Crystal, Space group, System, Method, Remark, Result, observed
cubic CuGaAl, F-43m, -, PET-OMat-S (machine-learned potential), -, volume per atom 16 A^3/atom, -
rhombohedral BiSbSTe2, R3m, "free-standing 2D crystal, 3-layer", HSE06@PBE, -, computed direct band gap 0.603 eV, -
orthorhombic PtPdGeSi(100) surface, Pmn21, film thickness 7.1 Å, DFT (PBEsol), -, surface formation energy 1.5 J/m2, -
rock-salt magnesium telluride, -, -, DFT (PBE), -, computed direct band gap 2.104 eV, MgTe (F-43m): band gap = 3.6 eV
orthorhombic PdNiSi2(010) surface, Pmn21, film thickness 5.4 Å, DFT (PBEsol), -, work function Φ 5.0 eV, -
trigonal Al3P2As(11-20) surface, P3m1, film thickness 7.8 Å, HSE06 hybrid DFT, -, EA 4.1 eV, -
zinc-blende TlBi(110) surface, -, film thickness 9.7 Å, r²SCAN+SOC, doubtful: it includes the strain energy of another functional's geometry, surface formation energy 0.2 J/m2, -
D019 Mg3Sn, -, -, MACE-MPA-0 (machine-learned potential), -, E_form -0.1 eV/atom, -
monoclinic SnGe2N4, P21/m, "neutral missing tin atom (v_Sn), 28 atoms per supercell", r²SCAN+rVV10, -, cell spin magnetic moment 4 Bohr magnetons; maximum site-projected spin moment 0.647 Bohr magnetons, -
trigonal ordered Hf0.5Ti0.5C, P3m1, -, DFT (PBE), -, density of electronic states g(E) within roughly 0.4 eV on either side of the Fermi level 0.112 states/eV per atom, -
monoclinic NbMoAs4(100) surface, C2/m, film thickness 12.6 Å, DFT (PBEsol), doubtful: it includes the strain energy of another functional's geometry, surface formation energy 0.5 J/m2, -
trigonal ordered Mg0.25Zn0.75O, P3m1, "yttrium-for-magnesium substitution (Y_Mg), sublattice concentration 1/4", DFT (PBEsol), -, computed maximum bandgap in the neighbourhood of the Fermi energy 0.925 eV; computed electronic gap between occupied and empty levels 0.000 eV, "Mg0.25Zn0.75O (alloy, P63mc): band gap = 3.83 eV (film, optical absorption)"
tetragonal Ge (germanium), P43212, "neutral copper interstitial (Cu_i), relative to the pure elements, supercell of 24 atoms", DFT-LDA, doubtful: it includes the strain energy of another functional's geometry, formation energy 0.7 eV, -
rhombohedral Sb2SSeTe, R3m, "free-standing 2D crystal, 2-layer", r²SCAN+rVV10, doubtful, EA 5.1 eV, -
orthorhombic ordered Zr0.5Ti0.5WN(010) surface, Amm2, film thickness 3.5 Å, DFT (PBE), -, surface formation energy 2.4 J/m2, -
trigonal Mg4Ta2Se9, P-3c1, "neutral missing magnesium atom (v_Mg) (site 1 of 2), relative to the pure elements, supercell of 30 atoms", SevenNet-l3i5+D3(BJ) (machine-learned potential), -, formation energy 3.1 eV, -
diyttrium carbide electride, R-3m, -, DFT-LDA, -, density of electronic states g(E) within roughly 0.2 eV on either side of the Fermi level 0.954 states/eV per atom; avg. Fermi velocity v_F 2.148 10⁵ m/s, -
trigonal ordered Cd0.5Hg0.5S(11-20) surface, P3m1, film thickness 8.3 Å, DFT (PBEsol), -, avg. NN distance r_NN 2.478 Å; slab thickness d between the centres of the outermost atoms 6.588 Å; smallest interatomic separation 2.442 Å, -
β-TaNO(001) surface, -, film thickness 10.2 Å, PBE0@PBE, -, EA 4.3 eV, -
trigonal NiCuAl(11-20) surface, P3m1, film thickness 6.6 Å, PET-OMat-S (machine-learned potential), -, surface formation energy 1.5 J/m2, -
hexagonal ReFe3(0001) surface, P63/mmc, film thickness 4.0 Å, DFT (PBEsol), doubtful, work function Φ 5.1 eV, -
orpiment (arsenic trisulfide), -, "free-standing 2D crystal, 2-layer", r²SCAN+D3(BJ), -, avg. NN distance r_NN 2.263 Å; thickness d from the bottommost to the topmost atom 7.582 Å; average layer-to-layer distance 4.879 Å, -
monoclinic In2Ga3AlP6, Cm, "silicon-for-phosphorus substitution (Si_P) (site 6 of 6), x_Si = 16.7%", r2SCAN meta-GGA, doubtful, computed maximum bandgap in the neighbourhood of the Fermi energy 0.784 eV, -
diamond cubic silicon(001) surface, -, "hydrogen-terminated film, 8.2 Å thick", r2SCAN meta-GGA, -, ionization potential (IP) 5.3 eV, -
tetragonal IrRhAl2, P4/mmm, -, DFT-LDA, -, density of electronic states g(E) within roughly 0.2 eV on either side of the Fermi level 0.288 states/eV per atom; avg. Fermi velocity v_F 4.456 10⁵ m/s, -
alpha-cadmium sulfate(100) surface, Pmn21, film thickness 13.0 Å, DFT (PBEsol), -, EA 4.7 eV, -
cubic WAl12(001) surface, Im-3, film thickness 11.3 Å, DFT (PBE), -, density of electronic states g(E) within roughly 0.2 eV on either side of the Fermi level 0.392 states/eV per atom, -
B2 NiMn(110) surface, Pm-3m, film thickness 8.1 Å, DFT (PBEsol), -, total magnetic moment per atom 2.1 μ_B/atom, -
rock-salt lead telluride, -, "neutral missing tellurium atom (v_Te), supercell size: 32 atoms, chemical potential limit: Te-rich", DFT (PBE), -, formation energy 2.0 eV, -
Ta2TiC3, P-3m1, "(10-10) surface, 8.1 Å film", DFT (PBEsol), -, work function Φ 4.4 eV, -
trigonal CdCu3S4, P3m1, "neutral missing copper atom (v_Cu) (site 2 of 3), 32 atoms per supercell", DFT (PBE), -, density of electronic states g(E) within roughly 0.4 eV on either side of the Fermi level 0.698 states/eV per atom, -
monoclinic MnPd4Zn(010) surface, P21/m, film thickness 4.1 Å, DFT (PBE), not the ground state, total magnetic moment per atom 0.8 μ_B/atom, -